1. Ga2Al2PSbAs2 (Fmm2, no. 42): PET-OMat-S (machine-learned potential) atomic volume 24.4 Å³ per atom
2. SrAlO3 (Pm-3m, no. 221): CHGNet 0.3.0 (machine-learned potential) atomic volume 11.3 Å³ per atom
3. NiAuPb2 (P-3m1, no. 164), biaxial ε∥ = -1.2%, (10-10) plane: DFT (r2SCAN) atomic volume 21.6 Å³ per atom
4. cubic BaCl2 (Fm-3m, no. 225): DFT (r2SCAN) atomic volume 32.9 Å³ per atom; vs experiment: volume = 32.95 Å³/atom (diffraction)
5. ScTiB4 (P6/mmm, no. 191), superlattice, 2/2 stacking: DFT (PBEsol) atomic volume 9.1 Å³ per atom
6. AgAlSe2 (P-4m2, no. 115): r²SCAN+SOC atomic volume 24.5 Å³ per atom; vs experiment: AgAlSe2 (I-42d): volume = 23.83 Å³/atom (diffraction)
7. NbS2H (R3m, no. 160): HSE06+D3(BJ) atomic volume 13.9 Å³ per atom
8. Na2PbI4 (Cmmm, no. 65), biaxial ε∥ = -2.4%, (001) plane: PET-OMat-S (machine-learned potential) atomic volume 39.3 Å³ per atom
9. La4Sc4SeS (C2/m, no. 12): r²SCAN+rVV10 atomic volume 27.6 Å³ per atom
10. Sr2CdO3 (Immm, no. 71): DFT (r2SCAN) atomic volume 16.3 Å³ per atom
11. CoSi2 (I4/mcm, no. 140), at 3 GPa: SCAN+rVV10 atomic volume 11.5 Å³ per atom; vs experiment: CoSi2 (Fm-3m) at ambient pressure: volume = 12.87 Å³/atom (diffraction)
12. LuCu4In (F-43m, no. 216), biaxial ε∥ = +1.2%, (001) plane: r²SCAN+SOC atomic volume 15.1 Å³ per atom